Computed values

## orthorhombic LiSrPd4 (space group Cmmm), (010) surface
LDA results
work function: 2.35 eV

## hexagonal AsSeI (space group P63mc)
vdW-DF3-opt2 results
calculated least direct gap: 1.24 eV

## CdCl2-type MgCl2
a fit to the RPA's screening (on r²SCAN's bands) results
inverse range of the screening: 1.31 Å⁻¹

## orthorhombic TlOF (space group Pmmn)
r²SCAN+rVV10 results
magnetic moment: 0.00 μB/atom

## orthorhombic Cs2SnO3 (space group Cmcm), (110) surface
vdW-DF-cx results
ionization potential: 3.26 eV

## orthorhombic Y2NiIn (space group Cmcm)
r²SCAN results
magnetic moment: 0.00 μB/atom

## orthorhombic CaPtGe (space group Pnma), (101) surface
r²SCAN results
work function: 2.87 eV

## GaAs doped to 10^19.7 cm⁻³ with beryllium, grown at 900 °C in 10^−1 bar of hydrogen with the anion chemical potential a fraction 0.7 of the way from the anion-poor to the anion-rich limit, and subsequently annealed at 400 °C
VASP (PBEsol) results
remark: in holes, at the solubility limit
log10 of the doping limit per cm³: 20.89

## CuAlS2 containing 10^19.6 Be atoms/cm³, grown at 950 °C, anion richness 1 (0 = anion-poor, 1 = anion-rich) and copper share 0.75
Our DFT code (r²SCAN) results
log10 of the holes per cm³: 21.22
log10 of the compensating charge per cm³: 17.55
supersaturation: -0.368 eV

## rocksalt ZrN
r²SCAN results
magnetic moment: 0.00 μB/atom

## tetragonal Ruddlesden-Popper Sr3Hf2O7
r²SCAN results
formation energy: -3.51 eV/atom

## YBi2O4I (space group P4/mmm)
r²SCAN+D4 results
magnetic moment: 0.00 μB/atom

## trigonal RbGa(HPO3)2 (space group P-3m1)
DD-r²SCANH with spin-orbit coupling results
calculated band gap: 8.64 eV

## +2% strained Cu(111) at 100 Pa and 400 °C
VASP (RPBE) results
remark: counted from water less hydrogen
energy of adsorbed O: 0.96 eV

## rocksalt BaS
r²SCAN results
density: 4.24 g/cm³
energy above competing phases: -330 meV/atom
cohesive energy: 4.92 eV/atom
experiment: density 4.25 g/cm³, cohesive energy 4.7 eV per atom (from formation heats)

## cubic LiPbF3 (space group Pm-3m)
r²SCAN results
bulk modulus: 92 GPa

## ferroelectric NaNO2
r²SCAN results
volume: 13.0 Å³/atom
experiment: volume 13.00 Å³/atom (30 K, diffraction)

## grossite CaAl4O7
r²SCAN results
density: 2.90 g/cm³
energy above competing phases: 2 meV/atom
cohesive energy: 6.34 eV/atom
experiment: density 2.91 g/cm³ (293 K)

## trigonal Na3DyCl6 (space group P-31c)
r²SCAN+rVV10 results
remark: 4f levels left out
calculated band gap: 6.01 eV

## tetragonal Os2AuAl3 (space group P4/mmm), (001) surface
r²SCAN results
remark: on the Al side of (001), nearest to Al and Os
energy of H2's fragments side by side in r2SCAN: -0.59 eV

## defect chalcopyrite CdAl2S4 (space group I-4)
GGA-PBEsol results
volume: 22.1 Å³/atom
experiment: volume 22.82 Å³/atom (diffraction)

## trigonal HgCd2F6 (space group P-3m1), (0001) surface
r²SCAN+rVV10 results
semilocal ionisation energy: 8.25 eV
semilocal electron affinity: 5.74 eV

## V2CP MAX phase (space group P63/mmc), (10-13) surface
r²SCAN+rVV10 results
surface energy: 2.45 J/m2

## WS2:P ([P] = 10^18 cm⁻³, growth temperature 600 °C, anion share 0.1)
VASP (PBEsol with hybrid band edges) results
log10 of the holes per cm³: 16.49
supersaturation: 0.377 eV